First-principles data

Q: What does GLLB-SC give for β-quartz BeF2 (remark: doubtful)?
A: The hole eff. mass (directional harmonic avg.) is 7.330 m0.

Q: What does SevenNet-l3i5 (machine-learned potential) give for Cd2Mg2O5SZn2 (space group Cm)?
A: The formation energy from the elements is -1.5 eV atom⁻¹.

Task: estimate the PET-OMAD-S (machine-learned potential) result for HfO2 (space group Pca21).
Answer: volume 11 Å³/atom
In experiments on HfO2 (P21/c), the volume is 11.53 Å³/atom (diffraction).

Task: estimate the GGA-PBE result for the (111) surface plane of body-centered cubic Mo (10.0 Å slab).
Answer: work function φ 4.0 eV
In the lab, it shows a work function of 4.55 eV (bcc, single crystal, (111) face).

Task: estimate the HSE03 result for GeSc2Te4 (space group I-4m2).
Answer: calculated electronic band gap 0.7 eV

Q: What does r²SCAN give for GaIn2N4Y (space group Cm)?
A: The cell length a is 12.77 Å, the b-axis length is 3.539 Å and the length of lattice vector c is 6.080 Å.

Task: estimate the GGA-PBEsol result for CdSe2Zn (space group Cm).
Answer: shortest interatomic distance d_min 2.428 Å

Q: What does SevenNet-0 (machine-learned potential) give for GaLiS2 (space group I-42d)?
A: The elastic stiffness constant C44 is 29.96 GPa, the Poisson's ratio (Voigt–Reuss–Hill average) is 0.278, the polycrystalline longitudinal elastic wave velocity vl is 4.790 km/s, the isotropic aggregate VS is 2.656 km/s and the Debye temperature from elastic wave velocities is 322.1 K.

Q: What does GGA-PBE give for the (010) surface plane of GeNiPtSi (space group Pmc21) (6.0 Å slab)?
A: The work function φ is 4.7 eV.

Task: estimate the GGA-PBE result for the (100) surface of TiNbO4 (space group I-4m2) (3.9 Å film).
Answer: surface formation energy 0.5 J/m^2

Q: What does PET-OMat-S (machine-learned potential) give for AlIn2N6Sc3 (space group C2/m)?
A: The Voigt–Reuss–Hill shear modulus is 118.4 GPa, the VRH-averaged elastic modulus E is 292.4 GPa, the maximum phonon frequency at Γ (simulation cell) is 633.5 cm^-1, the E_mix (ref. ScInN2 and ScAlN2, both C2/m) is 14.70 meV/atom, the Poisson's ratio (Voigt–Reuss–Hill average) is 0.235 and the polycrystalline longitudinal elastic wave velocity vl is 7.735 km/s.

Task: estimate the GGA-PBE result for AsIn6P2Sb3 (space group P31m).
Answer: volume 32 Å³/atom

Q: What does SCAN give for HgPb3S4 (space group Pm-3m) (remark: doubtful: it includes the strain energy of another functional's geometry)?
A: The formation energy from the elements is -0.4 eV atom⁻¹.

Task: estimate the LAK result for a nanosheet of Ge2S5Sc2 (space group P-3m1) (2-layer).
Answer: ionization potential (IP) 6.2 eV

Task: estimate the MS2 result for C5HfSi4 (space group I-4).
Answer: calculated electronic band gap 2.0 eV

Q: What does MACE-MPA-0 (machine-learned potential) give for neutral Li_i in C7Ge (space group P-43m) (64-atom supercell, Ge-rich conditions)?
A: The E_f is 2.8 eV.

Q: What does GGA-PBEsol give for the (001) surface plane of Ni (space group Fm-3m) (7.0 Å slab)?
A: The work function φ is 4.8 eV.
Experiment gives it a work function of 5.22 eV ((001) face).

Task: estimate the GGA-PBE result for InO7Si2Y (space group C2).
Answer: calculated electronic band gap 3.5 eV

Task: estimate the HSE03 result for the (11-20) surface plane of CSi (space group P-6m2) (7.7 Å slab).
Answer: calculated electronic band gap 1.3 eV
In experiments on bulk CSi (phase not stated), the band gap is 3.23 eV (one of several polytypes).

Task: estimate the GGA-PBEsol result for the (110) surface plane of CuAu-type BiLi (14.2 Å slab).
Answer: work function φ 3.9 eV

Task: estimate the r2SCAN+D3(BJ) result for a nanosheet of HfPtS2Se2 (space group Pm) (1L).
Answer: me* 0.40 m0

Q: What does GGA-PBE give for matlockite-type BaFCl (space group P4/nmm)?
A: The volume is 24 Å³/atom.
Experimentally, it has a volume of 23.25 Å³/atom (diffraction).

Task: estimate the GGA-PBEsol result for C_N (site 2 of 2) in N3Sc2Y (space group Immm) (16.7% C doping) (remark: doubtful).
Answer: net magnetic moment of the simulation cell (spin only) 0.178 μB and highest spin moment of any atom 0.077 μB

Task: estimate the GGA-PBE result for Al2Pd3 (space group I4/mmm).
Answer: electronic density of states near the Fermi level (within about 0.4 eV) 0.349 states/eV per atom